1. NiO₂ (nickel(IV) oxide) (space group #166), ε_biax = -1.2% in the (0001) plane: PBE+D3(BJ) strain component in the direction normal to (0001) 0.682 %
2. Li₅AgCl₆ (space group #12), ε_biax = -1% in the (010) plane: PET-OMAD-S+D3(BJ) (machine-learned potential) energy relative to the unstrained structure 0.861 meV atom⁻¹, direction-averaged in-plane stress σ_ip (positive for tension) -0.846 GPa
3. InB₂N₃ (space group #167): vdW-DF2 volume 12.5 Å3/atom
4. CuIn₄ (space group #12): PET-OMat-S (machine-learned potential) volume 23.8 Å3/atom
5. wurtzite cadmium(II) telluride: GGA-PBEsol arithmetic mean of the Voigt and Reuss shear moduli 14.10 GPa, Young's modulus (Voigt–Reuss–Hill average) 38.04 GPa, elastic stiffness constant C11 61.81 GPa, elastic stiffness constant C12 34.71 GPa, elastic stiffness constant C13 28.16 GPa; vs observed: CdTe (F-43m): shear modulus 14.2 GPa; CdTe (zincblende, F-43m): Young's modulus 37 GPa
6. TlCl (space group Pm-3m): MS2 electron effective mass 0.23 mₑ; vs observed: electron mass 0.56 m_e (polaron mass, low temperature, cyclotron resonance)
7. ordered GaSe₀.₅S₀.₅ (space group #31): GGA-PBEsol ε(0) 12.1
8. SnGeO4 (space group Pmn21): GGA-PBEsol a-axis length 3.066 angstrom, unit-cell edge length b 9.233 angstrom, c lattice constant 4.575 angstrom, ρ_calc 6.548 g/cm³, ⟨d_NN⟩ 1.941 angstrom
9. FeTaS₄ (space group #65), ε_biax = +1% in the (001) plane: DFT-LDA net spin moment 0.00 μB per atom
10. MgCd3Zn3O7 (space group Cm): GGA-PBE a-axis length 14.88 angstrom, unit-cell edge length b 3.400 angstrom, c lattice constant 8.404 angstrom, ρ_calc 5.619 g/cm³, ⟨d_NN⟩ 2.058 angstrom, angle between the a and c axes of the conventional cell 111.5 °
11. Pb₂ZrTiO₆ (lead zirconate titanate 50/50) (space group #99), -3% axial strain along [001] at fixed cross-section: GGA-PBE energy relative to the unstrained structure 3.392 meV atom⁻¹, uniaxial stress (+ tensile, − compressive) -2.407 GPa
12. ordered Mg₀.₅Zn₀.₅O (space group #156), ε_biax = -2.4% in the (0001) plane: GGA-PBEsol volume 11.5 Å3/atom
13. IrCoNiAl₃ (space group #156): SCAN DOS within ~0.2 eV of E_F 0.279 states/eV per atom, degree of spin polarisation around E_F 43.90 %, maximum spin magnetic moment on a single atom 1.255 Bohr magnetons
14. Pt4Ni4Ge3V5 (space group Pm): RPBE DOS within ~0.4 eV of E_F 0.868 states/eV per atom, degree of spin polarisation around E_F 10.57 %, maximum spin magnetic moment on a single atom 1.042 Bohr magnetons
15. WMo3S3Te5 (space group Pm): vdW-DF harmonic mean of the directional hole effective masses 2.065 mₑ
16. ordered PtGe₀.₂₅Si₀.₇₅ (space group #6), -0.5% strain applied along the [010] axis: GGA-PBE DOS within ~0.2 eV of E_F 0.245 states/eV per atom, energy relative to the unstrained structure 0.142 meV atom⁻¹, uniaxial stress (+ tensile, − compressive) -0.659 GPa
17. InAlPAs (space group #25), sheared by +1.5% between the [100] and [001] axes: GGA-PBEsol (remark: doubtful) ε(0) 13.2
18. ordered Si₀.₅Ge₀.₅ (space group #156), ε_biax = +3% in the (0001) plane: DFT-LDA frequency of the lowest Γ-point optical mode (negative values denote imaginary frequencies) 59.17 1/cm
19. LaYAl₂O₆ (space group #155), -1% strain applied along the [0001] axis: MACE-MPA-0 (machine-learned potential) energy relative to the unstrained structure 1.147 meV atom⁻¹, uniaxial stress (+ tensile, − compressive) -3.423 GPa
20. Li2SiO3 (space group Cmc21), -2.4% biaxial strain in the (001) plane: r2SCAN meta-GGA volume 9.4 Å3/atom; vs observed: unstrained Li2SiO3 (Cmc21): volume 9.83 Å³/atom (298 K, diffraction)
21. KAlRu₂O₆ (space group #44): r2SCAN meta-GGA volume 10.8 Å3/atom
22. CsK₂ (space group #194), ε_biax = -2% in the (0001) plane: MACE-MPA-0 (machine-learned potential) volume 85.0 Å3/atom
23. LiIn₅Te₈ (space group #5): PET-OMat-S+D3(BJ) (machine-learned potential) frequency of the lowest Γ-point optical mode (negative values denote imaginary frequencies) 20.09 1/cm
24. BiTe (space group P-3m1): PBE+D3(BJ) a-axis length 4.425 angstrom, c lattice constant 23.83 angstrom, ρ_calc 8.298 g/cm³, ⟨d_NN⟩ 3.102 angstrom, distance from tellurium to the closest atom in its first coordination shell 3.074 angstrom, distance from Te to its farthest first-shell neighbor 3.251 angstrom; vs observed: a = 6.47 Å (298 K), density 8.16 g/cm³ (tsumoite, hexagonal)